Simulation summary

crystal	space group	theory	remark	formation energy [eV per atom]	experiment
RbAuS2	P4/mbm	SevenNet-l3i5 (machine-learned potential)	-	-0.59	-
CsNaH2	R3m	MACE-MPA-0 (machine-learned potential)	-	-0.13	-
ZrTiMo	P3m1	PBEsol	-	-0.01	-
In2Al2As3Bi	Amm2	mBEEF	doubtful: it includes the strain energy of another functional's geometry	-0.32	-
NbIr	P2/m	LDA	-	-0.53	-
Pb6CdSTe6	R3m	optB86b-vdW	doubtful: it includes the strain energy of another functional's geometry	-0.41	-
Li2SnSTe2	P3m1	rev-vdW-DF2	-	-0.63	-
Pd6Ge2S	P-62m	r²SCAN	-	-0.39	-
ZnAg	I41/amd	MACE-MPA-0 (machine-learned potential)	-	-0.05	ZnAg (Pm-3m): formation enthalpy -13 kJ/mol
CsK3H4O4	P1	LDA	doubtful: it includes the strain energy of another functional's geometry	-1.56	-
Ti2CGe	R3m	LDA	doubtful: it includes the strain energy of another functional's geometry	-0.87	-
Na2YBiTe3Se	Pm	PET-MAD-S 1.6 (machine-learned potential)	-	-1.19	-
Ba2LaTaO6	R-3	LDA	-	-3.49	-
KNaZn2P2	P4mm	PET-OMat-S (machine-learned potential)	-	-0.41	-
NbIrCoAl	F-43m	r²SCAN	-	-0.68	-
NbWGeC3	P3m1	WC	doubtful: it includes the strain energy of another functional's geometry	0.43	-